First-principles data

When GeZnO2 in R-3m is calculated with PBE (remark: doubtful), the mean electronic relative permittivity is 9.140. We ran PBEsol on wurtzite AlSb ((11-20) in-plane biaxial strain of +1%, no out-of-plane cell relaxation) (remark: doubtful) and found that its mean electronic relative permittivity is 11.88. In the lab, unstrained AlSb (zincblende, F-43m) shows an electronic permittivity of 9.88 (300 K). We ran PBEsol on Mg₆S₄SeTe in P3m1 (remark: doubtful) and found that its mean electronic relative permittivity is 4.599 and its long-wavelength refractive index (mean over directions) is 2.144. When GaAl₂SbAs₂ in I-4m2 (pressure: 2 GPa) is calculated with PBE (remark: doubtful), the mean electronic relative permittivity is 12.18 and the long-wavelength refractive index (mean over directions) is 3.489. When ScCu₂InO₄ in P-3m1 is calculated with PBE (remark: doubtful), the mean electronic relative permittivity is 5.657 and the long-wavelength refractive index (mean over directions) is 2.378. We ran PBE on YScInN3 in I4mm (remark: doubtful) and found that its mean electronic relative permittivity is 10.65 and its long-wavelength refractive index (mean over directions) is 3.264. When Zr₃Ge₃N₈ in R3 is calculated with r²SCAN, the mean electronic relative permittivity is 6.652 and the long-wavelength refractive index (mean over directions) is 2.579. We ran r²SCAN on RbH in Fm-3m (lattice parameters set to KH values) and found that its mean electronic relative permittivity is 2.814, its long-wavelength refractive index (mean over directions) is 1.677 and its birefringence (extraordinary less ordinary index) is 0.000. We ran PBEsol on AlGa2PAs2 in Imm2 (remark: doubtful) and found that its mean electronic relative permittivity is 11.37 and its long-wavelength refractive index (mean over directions) is 3.372. We ran PBE on zinc-blende BP in F-43m (-4.5% biaxial strain in the (111) plane) and found that its mean electronic relative permittivity is 9.241, its long-wavelength refractive index (mean over directions) is 3.040 and its birefringence (extraordinary less ordinary index) is 0.078. Measurements on unstrained BP (F-43m) find a refractive index of 3.1 (at 589 nm). Measurements on unstrained BP (zinc-blende, F-43m) find an electronic permittivity of 8.2. We ran PBEsol on Cs2HfI6 in Fm-3m (+3% biaxial strain in the (110) plane) and found that its mean electronic relative permittivity is 4.232 and its long-wavelength refractive index (mean over directions) is 2.057. We ran PBEsol on zinc-blende AlP (lattice parameters set to GaP values) and found that its mean electronic relative permittivity is 8.369, its long-wavelength refractive index (mean over directions) is 2.893 and its birefringence (extraordinary less ordinary index) is 0.000. In the lab, unstrained AlP (F-43m) shows a refractive index of 2.95 (at the band-gap energy). In the lab, unstrained AlP (sphalerite, F-43m) shows an electronic permittivity of 7.5 (derived from refractive index measurements). We ran PBEsol on In₂Ga₃AlP₆ in P3m1 (remark: doubtful) and found that its mean electronic relative permittivity is 10.26 and its long-wavelength refractive index (mean over directions) is 3.203. We ran PBE+D3(BJ) on cubic CdS in F-43m (+2% strain applied along the [001] axis) (remark: doubtful) and found that its mean electronic relative permittivity is 6.278 and its long-wavelength refractive index (mean over directions) is 2.506. In the lab, unstrained CdS (hawleyite, F-43m) shows a refractive index of 2.5 (at 589 nm). In the lab, unstrained CdS (zincblende, F-43m) shows an electronic permittivity of 5.27. When BN in F-43m (+1% (001) biaxial strain) is calculated with LDA, the mean electronic relative permittivity is 4.560, the long-wavelength refractive index (mean over directions) is 2.135 and the birefringence (extraordinary less ordinary index) is -0.014. Experiment gives unstrained BN (F-43m) an electronic permittivity of 4.46. Experiment gives unstrained BN (cubic (zincblende), F-43m) a refractive index of 2.117 (at 589 nm, 300 K). Experiment gives unstrained BN (hexagonal layered (hBN), P63/mmc) a size of the birefringence of 0.9 (single crystal, at 250 nm, optically negative, imaging spectroscopic ellipsometry). We ran PBEsol on Ga3PAs2 in I-4m2 (on the lattice of Al3PAs2) (remark: doubtful) and found that its mean electronic relative permittivity is 13.67 and its long-wavelength refractive index (mean over directions) is 3.697. When rock-salt CsCl in Fm-3m is calculated with PBEsol, the mean electronic relative permittivity is 2.501, the long-wavelength refractive index (mean over directions) is 1.581 and the birefringence (extraordinary less ordinary index) is 0.000. Measurements on CsCl (Fm-3m) find a refractive index of 1.534 (at 589 nm, 6-coordinate polymorph). Measurements on CsCl (Pm-3m) find an electronic permittivity of 2.6 (square of refractive index). When NaLi₇O₄ in Cm is calculated with PBE, the mean electronic relative permittivity is 2.889. We ran PBE on BSb in F-43m and found that its mean electronic relative permittivity is 11.45, its long-wavelength refractive index (mean over directions) is 3.384 and its birefringence (extraordinary less ordinary index) is 0.000. When willemite-II Si₃N₄ is calculated with PBE, the mean electronic relative permittivity is 4.665. Measurements on Si3N4 (amorphous) find an electronic permittivity of 4.2. We ran PBE on zinc-blende ScN (pressure: 4.5 GPa) and found that its mean electronic relative permittivity is 6.671. In the lab, ScN (Fm-3m) shows an electronic permittivity of 8.3 (film, spectroscopic ellipsometry). When TlScS2 in P63/mmc is calculated with r²SCAN, the mean electronic relative permittivity is 8.230 and the long-wavelength refractive index (mean over directions) is 2.869. When ZrSi₇C₈ in P3m1 is calculated with PBEsol (remark: doubtful), the mean electronic relative permittivity is 9.452 and the long-wavelength refractive index (mean over directions) is 3.074. When gray selenium (Se) (-3.6% (10-10) biaxial strain) is calculated with PBE+D3(BJ) (remark: doubtful), the mean electronic relative permittivity is 19.82. As measured, unstrained Se (trigonal, P3121) has an electronic permittivity of 12.8 (along c).